Simulation summary

According to HSE06, BaSnSSe [Pmm2] has a V/N of 31.9 Å³ per atom.
According to PBEsol, monoclinic AgBaBrI2 [C2, No. 5] has a V/N of 36.8 Å³ per atom.
At the N12 level, TiPtCu [P4/nmm] shows a V/N of 14.4 Å³ per atom.
According to HSE06, BeZnGe2As4 [I-4] (-0.5% uniaxial strain along [110]) has a V/N of 21.1 Å³ per atom.
At the PET-OMat-S (machine-learned potential) level, GaAl2B2As5 [R3m] shows a V/N of 19.7 Å³ per atom.
According to HSE06, chalcopyrite GeMgP2 has a V/N of 22.0 Å³ per atom.
At the MEAM (force field) level, L12 CoPt3 shows a V/N of 14.3 Å³ per atom. In the lab, it shows a volume of 14.06 Å³/atom (diffraction).
According to PBEsol, triclinic Al3Ba2GaO8 [P1, No. 1] has a V/N of 15.0 Å³ per atom.
According to vdW-DF3-opt2, HfMg5 [Cmmm] has a V/N of 21.8 Å³ per atom.
At the MACE-MPA-0 (machine-learned potential) level, cubic CdCr4MnSe8 [F-43m, No. 216] shows a V/N of 22.5 Å³ per atom.
According to rVV10, rhombohedral AlBiS6Sb2 [R3m, No. 160] has a V/N of 23.9 Å³ per atom.
According to HSE06, tetragonal Ag3Ba2LiY2 [I4mm, No. 107] has a V/N of 29.6 Å³ per atom.
At the MS-B86bl level, tetragonal AgCuHf4 [P4/mmm, No. 123] shows a V/N of 19.3 Å³ per atom.
At the r2SCAN level, CsLiSO4 [F-43m] shows a V/N of 17.0 Å³ per atom. As measured, CsLiSO4 (Pnma) has a volume of 16.25 Å³/atom (diffraction).
At the PET-MAD-S 1.6+D3(BJ) (machine-learned potential) level, Ba2TiSnO6 [Fm-3m] shows a V/N of 13.3 Å³ per atom.
At the MACE-MPA-0 (machine-learned potential) level, tetragonal Ba2IrNZn [P4/mmm, No. 123] (+1% uniaxial strain along [110]) shows a V/N of 26.9 Å³ per atom.